Crystal  Space group  Case  Theory  Remark  Result  experiment
SrHfO3  Pnma  (100) surface, 11.6 Å film  r2SCAN+D3(BJ)-ATM  -  electron affinity 1.83 eV  -
monoclinic SnGeSi₄O₁₂  C2  -  rigid-ion Morse (force field)  -  elastic Debye temperature 353.2 K  -
hexagonal AgCaAs  P6̄2m  -  PBEsol  -  lattice constant a 7.105 Å; lattice constant c 4.248 Å; density 5.978 g/cm³; mean distance to the nearest neighbour 2.797 Å; mean distance from As to its 9 nearest neighbours 2.885 Å  a = 7.208, c = 4.27 Å (powder XRD)
monoclinic SnLi  P2/m  -  PBE  -  shortest distance between two atoms 2.980 Å  -
monoclinic HfTiO₄ (hafnium titanate)  P2₁/c  -  MACE-MPA-0+D3(BJ) (machine-learned potential)  -  volume 11.5 Å³/atom  -
trigonal SnHfSe₄  P3̄m1  neutral point defect Hf_Sn, supercell size: 24 atoms, reference: pure elements  PBE+D3(BJ)  -  formation energy -2.40 eV  -
TiSTe  -  Cl substituting for Te in a sheet, 1 in 12  LDA  doubtful: it includes the strain energy of another functional's geometry  substitution energy -1.54 eV  -
rhombohedral Zr₄CN₃  R3̄m  point defect S_N (site 1 of 2), S doping level: 16.7%  PBE  -  density of states within about 0.4 eV of the Fermi level 0.330 states/eV per atom  -